Simulation summary

formula, symmetry, case, theory, result, expt.
ZrWS4, "P2/m, No. 10", -, r2SCAN+rVV10, electronic density of states near the Fermi level (within about 0.2 eV) 0.530 states/eV per atom, -
Cd3HgTe4, "P3m1, No. 156", -, PBE, "computed direct gap E_g,dir 0.158 eV", "Cd0.75Hg0.25Te (alloy, F-43m): optical gap = 1.15 eV (film, electrodeposited as x = 0.72, annealed at 300 C with Hg loss, optical absorption)"
rock-salt CaS, -, -, GW (G0W0@PBE), computed bandgap energy 4.31 eV, band gap = 4.4 eV (indirect)
BaMn2Sb2, "I4/mmm, No. 139", on the lattice of BaMn2As2, HSE06, maximum atom-resolved spin moment 3.884 Bohr magnetons, "unstrained BaMn2Sb2 (tetragonal ThCr2Si2-type, I4/mmm): ordered moment = 3.83 μB (single crystal, for Mn, 6 K, single-crystal neutron diffraction)"
Zr3VC4, "Pm-3m, No. 221", +2% biaxial strain in the (110) plane, r2SCAN, electronic density of states near the Fermi level (within about 0.2 eV) 0.335 states/eV per atom; elastic strain energy 15.43 meV/atom; avg. in-plane stress (+ = tension) 9.886 GPa, -
MnFeNiAl, F-43m, -, PBEsol, Voigt-Reuss-Hill Poisson ratio ν_VRH 0.282; longitudinal sound speed in the polycrystalline material 6.896 km/s; shear sound speed (polycrystalline) 3.798 km/s; θ_D from elastic constants 561.0 K, -
TaVS5, "I4mm, No. 107", at 3 GPa, PBEsol, electronic density of states near the Fermi level (within about 0.2 eV) 0.539 states/eV per atom, -
PtNiGeSi, "Pmn21, No. 31", -, LDA, formation enthalpy -0.48 eV per atom, -